formula & symmetry & case & functional & calculated minimum direct band gap [eV] & experiment \\
\hline
tetragonal Ba$_{2}$ZrHfO$_{6}$ & No. 123 & - & r²SCAN & 4.029 & - \\
monoclinic InGa$_{3}$Al$_{2}$N$_{6}$ & No. 6 & uniaxially strained by +1% along [010] & PBEsol & 1.480 & - \\
CeOSe & F-43m & - & HSE06 & 2.176 & - \\
tetragonal BaSrZr$_{2}$O$_{6}$ & No. 121 & - & PBEsol & 3.564 & - \\
Al2GeSiO7 & Cm & - & r²SCAN+rVV10 & 4.410 & - \\
hexagonal GeSi$_{5}$ & No. 187 & - & AM05 & 0.762 & - \\
trigonal HfZr$_{4}$S$_{5}$Se$_{5}$ & No. 156 & - & HSE06 & 1.501 & - \\
monoclinic Ge$_{5}$Si$_{7}$ & No. 8 & - & HSE06 & 1.226 & - \\
trigonal Al$_{3}$PAs$_{2}$ & No. 156 & fixed Ga$_{3}$PAs$_{2}$ cell & PBE+D3(BJ) & 2.261 & - \\
ZrNCl & - & free-standing 2D crystal, uniaxial ΔL/L$_{0}$ = -0.75% along the in-plane direction orthogonal to a shortest lattice vector & PBE0@PBE & 4.109 & - \\
hexagonal La$_{2}$O$_{3}$ & No. 164 & (0001) plane strained biaxially by +3%, remaining dimensions unchanged & PBE & 3.975 & La2O3 (C-form, Ia-3): optical gap = 5.6 eV (film, onset of strong absorption, UV absorption edge) \\
orthorhombic AlBN$_{2}$ & No. 25 & external pressure of 1 GPa & LDA & 2.740 & - \\
cubic Rb$_{3}$PBr$_{6}$ & No. 225 & external pressure of 1 GPa & HSE06 & 3.303 & - \\
monoclinic Ga$_{2}$Al$_{2}$PSb$_{3}$ & No. 6 & (001) in-plane biaxial strain of +2.25% & PBE0 & 0.976 & - \\
tetragonal Ca$_{2}$ZrHfO$_{6}$ & No. 123 & - & PBE0 & 5.863 & - \\
trigonal Sc$_{3}$In$_{2}$BN$_{6}$ & No. 156 & - & PBEsol & 1.077 & - \\
monoclinic Na$_{2}$Zn$_{2}$O$_{3}$ & No. 14 & - & PBEsol+D3(BJ) & 1.069 & - \\
3R-AgAlO$_{2}$ & - & - & HSE06 & 4.409 & - \\
GaN & - & uniaxially strained by -1% along [1$\bar{1}$00] & GW (G₀W₀@PBE) & 2.533 & unstrained GaN (wurtzite, P63mc): band gap = 3.5 eV \\
orthorhombic KCO$_{2}$ & No. 55 & [010], [001] shear strain component = +1.5% & PBE & 2.780 & - \\
In3AlP2As2 & Cm & - & revPBE & 0.453 & - \\
orthorhombic Nb$_{2}$O$_{5}$ & No. 55 & - & WC & 2.498 & Nb2O5 (orthorhombic, Pbam): band gap = 3.5 eV \\
Na2Ti3Cl8 & R3m & - & PBEsol & 0.463 & - \\
antifluorite Rb$_{2}$S & No. 225 & (001) in-plane biaxial strain of -2% & GW (G₀W₀@LDA) & 3.946 & - \\
scheelite-type ZrSiO$_{4}$ & - & (001) in-plane biaxial strain of +0.5% & HSE06@PBE & 6.372 & - \\
trigonal Ba$_{3}$P$_{6}$N$_{8}$O$_{6}$ & No. 147 & - & PBE & 4.836 & - \\
tetragonal Sr$_{2}$AlTaO$_{6}$ & No. 123 & uniaxially strained by -0.5% along [100] & PBEsol & 1.713 & - \\
ordered Cd$_{0.5}$Zn$_{0.5}$TiO$_{3}$ & R3 & - & LDA & 3.161 & - \\
CsHO₄S & P2₁/c, #14 & -1.5% (100) biaxial strain, out-of-plane dimension fixed & HSE06@PBE & 7.313 & - \\
Hf3S4Se2 & P-3m1 & +1% biaxial strain in the (0001) plane & rev-vdW-DF2 & 0.935 & - \\
orthorhombic Mg$_{7}$HgSe$_{6}$Te$_{2}$ & No. 38 & - & r²SCAN & 1.955 & - \\
trigonal Mo$_{3}$SnS$_{5}$Se$_{3}$ & No. 156 & - & HSE06 & 0.754 & - \\